compound, symmetry, lab value, method, remark, top zone-centre optical mode [cm⁻¹]
MgZrRhAl, F-43m, -, r2SCAN, without LO-TO splitting, 337
Fe₂BaSe₃, #26, "Fe2BaSe3 (Pnma): highest zone-centre phonon 290 cm⁻¹ (single crystal, 300 K, polarised Raman scattering)", r²SCAN+rVV10, without LO-TO splitting, 299
NiGa5, I4/mcm, -, r2SCAN, without LO-TO splitting, 271
RuGaCa₂O₆, #14, -, r2SCAN, without LO-TO splitting, 761
BaAsTeO₆, #149, -, r2SCAN, has imaginary modes; without LO-TO splitting, 651
Ba₆P₃O, #36, -, r²SCAN+rVV10, without LO-TO splitting, 319
CrTiP, #189, -, r2SCAN, without LO-TO splitting, 453
Cr₃FeZn₂O₈, #166, -, r²SCAN+U, without LO-TO splitting, 681
CaVOSe2, C2/m, -, r2SCAN, without LO-TO splitting, 676
Ca₈Sb₄H₂O, #139, -, r2SCAN, has imaginary modes; without LO-TO splitting, 1043
Ca2MgWN4, Pmn21, -, r2SCAN, without LO-TO splitting, 913
Magnéli phase V₇O₁₃, -, -, r²SCAN+U, has imaginary modes; without LO-TO splitting, 763